Simulation summary

At the PBEsol level, Pr2TaSbTe2 [P-4m2] (1 + 1 superlattice) shows a formation energy of -0.6 eV per atom.
According to r2SCAN, TiSiGe2 [P-4m2] (remark: doubtful: it includes the strain energy of another functional's geometry) has a formation energy of 0.3 eV per atom.
As measured, CoPt (P4/mmm) has a formation enthalpy of -25 kJ/mol (thermochemical compilation). At the PET-OMat-S (machine-learned potential) level, intermetallic CoPt [P4/nmm, tetragonal] (SL with (m, n) = (4, 4)) shows a formation energy of 0.0 eV per atom.
According to rSCAN, AuBiPCl [R3m, rhombohedral] (remark: doubtful: it includes the strain energy of another functional's geometry) has a formation energy of -0.1 eV per atom.
According to LDA, InGaNAs [Pc, monoclinic] (SL with (m, n) = (2, 2)) has a formation energy of -0.1 eV per atom.
According to PET-OMat-S (machine-learned potential), intermetallic TaGa$_{3}$ [I4/mmm, tetragonal] has a formation energy of -0.2 eV per atom.
According to LDA, yttrium gallium carbide (Y$_{3}$GaC) [Pm$\bar{3}$m, cubic] has a formation energy of -0.5 eV per atom.
According to PBE, Ni$_{2}$BC [Pmma, orthorhombic] (SL with (m, n) = (1, 1)) (remark: doubtful: it includes the strain energy of another functional's geometry) has a formation energy of 0.3 eV per atom.
Experimentally, MgZn2 (MgZn2 type (C14), P63/mmc) has a formation enthalpy of -32.7 kJ/mol (298 K). At the PET-MAD-S 1.6 (machine-learned potential) level, C15 MgZn$_{2}$ [Fd$\bar{3}$m, cubic] shows a formation energy of -0.2 eV per atom.
At the r2SCAN level, Hf3Zr3AlSn [R-3] (2 + 2 superlattice) shows a formation energy of -0.3 eV per atom.
At the MACE-MPA-0 (machine-learned potential) level, lutetium yttrium oxide (LuYO$_{3}$) [P3m1, trigonal] shows a formation energy of -3.7 eV per atom.
According to MACE-MPA-0 (machine-learned potential), TaNbCN [Pmm2, orthorhombic] (SL with (m, n) = (2, 2)) has a formation energy of -0.6 eV per atom.
At the PET-OMAD-S (machine-learned potential) level, intermetallic Li$_{2}$AgBi [F$\bar{4}$3m, cubic] shows a formation energy of -0.4 eV per atom.
According to LDA, intermetallic TiTaRu$_{2}$ [P4/mmm, tetragonal] (remark: doubtful: it includes the strain energy of another functional's geometry) has a formation energy of -0.5 eV per atom.
According to PBEsol, hafnium tin selenide (HfSn$_{3}$Se$_{8}$) [R$\bar{3}$m, rhombohedral] has a formation energy of -0.5 eV per atom.
At the optB86b-vdW level, Hf$_{4}$CN$_{3}$ [C2/m, monoclinic] shows a formation energy of -1.8 eV per atom.
At the PBEsol level, Zr$_{4}$C$_{2}$SeS [P$\bar{3}$m1, trigonal] (SL with (m, n) = (2, 2)) shows a formation energy of -1.4 eV per atom.
According to r2SCAN, TaWMo2As4 [Pmm2] has a formation energy of -0.3 eV per atom.
According to MACE-MPA-0 (machine-learned potential), intermetallic Ti$_{2}$TaNbRu$_{4}$ [P4/mmm, tetragonal] has a formation energy of -0.5 eV per atom.
At the PBE+D3(BJ) level, an ultrathin sheet of nickel bromide (NiBr$_{2}$) shows a formation energy of -0.5 eV per atom.
According to PBE, intermetallic FeCoPtNi [P4/mmm, tetragonal] has a formation energy of -0.1 eV per atom.
At the PBEsol level, indium manganese aluminum oxide (In$_{2}$MnAlO$_{6}$) [P$\bar{6}$m2, hexagonal] (SL with (m, n) = (1, 1)) shows a formation energy of -2.0 eV per atom.
At the PET-MAD-S 1.6+D3(BJ) (machine-learned potential) level, CdMg3S4 [Cm] shows a formation energy of -1.5 eV per atom.
At the PET-MAD-S 1.6+D3(BJ) (machine-learned potential) level, sodium silver chloride (NaAgCl$_{2}$) [P4/nmm, tetragonal] (SL with (m, n) = (2, 2)) shows a formation energy of -1.4 eV per atom.
At the PBE level, V$_{4}$Ga$_{2}$PN [P$\bar{3}$m1, trigonal] (SL with (m, n) = (1, 1)) shows a formation energy of -0.5 eV per atom.
According to r2SCAN, In2B2N2SbAs [R3m] (1 + 1 superlattice) has a formation energy of -0.1 eV per atom.
At the r2SCAN level, an ultrathin sheet of WSTe (remark: doubtful: it includes the strain energy of another functional's geometry) shows a formation energy of -0.4 eV per atom.
In the lab, AlAs (F-43m) shows a formation enthalpy of -120 kJ/mol (298 K, thermochemical tables). According to PET-MAD-S 1.6 (machine-learned potential), aluminum arsenide (AlAs) has a formation energy of -0.6 eV per atom.
At the PET-OMat-S (machine-learned potential) level, Lu2PBi [R-3m] shows a formation energy of -1.1 eV per atom.
According to PBEsol, B$_{4}$AsPSb$_{2}$ [R3m, rhombohedral] (SL with (m, n) = (1, 1)) has a formation energy of 0.2 eV per atom.
According to PET-OMAD-S (machine-learned potential), intermetallic Li$_{4}$Hf$_{2}$TaV [Pmm2, orthorhombic] (SL with (m, n) = (2, 2)) has a formation energy of 0.4 eV per atom.
When V3Si (Pm-3n) is measured, the formation enthalpy is -37 kcal/mol (A15, 298 K). At the PBEsol level, cubic V$_{3}$Si shows a formation energy of -0.5 eV per atom.